{"compound": "ZnYSbO", "space_group": "P4/nmm", "system": "(1 0 0) face, film thickness 4.0 Å", "method": "BEEF-vdW", "calculated smallest direct gap [eV]": 0.472}
{"compound": "InSbSe3", "space_group": "P3m1", "system": "two-dimensional structure, 3-layer slab", "measured": "bulk InSbSe3 (Pnma): band gap = 0.92 eV (optical measurement)", "method": "N12-SX", "calculated smallest direct gap [eV]": 0.862}
{"compound": "aluminium arsenate", "space_group": "Cmmm", "method": "DFT-HSE06", "calculated smallest direct gap [eV]": 3.558, "hole mass (harmonic mean over directions) [m_e]": 1.255}
{"compound": "Ca6SeTe5", "space_group": "C2/m", "method": "DFT-HSE06", "calculated smallest direct gap [eV]": 3.042, "hole mass (harmonic mean over directions) [m_e]": 0.347}
{"compound": "Sn2CdO2Br2", "space_group": "C2/m", "system": "two-dimensional structure, 3-layer slab", "method": "r2SCAN-L", "calculated smallest direct gap [eV]": 2.287}
{"compound": "AgLa3O6", "space_group": "P2/m", "system": "(1 1 0) face, film thickness 9.5 Å", "method": "DFT-HSE06", "calculated smallest direct gap [eV]": 2.512}
{"compound": "CdGeBr4", "space_group": "C2/m", "method": "DFT-HSE06", "calculated smallest direct gap [eV]": 3.592}
{"compound": "ThLi2Br6", "space_group": "P-31m", "system": "two-dimensional structure, 2-layer slab", "method": "r2SCAN+rVV10+SOC", "calculated smallest direct gap [eV]": 4.350}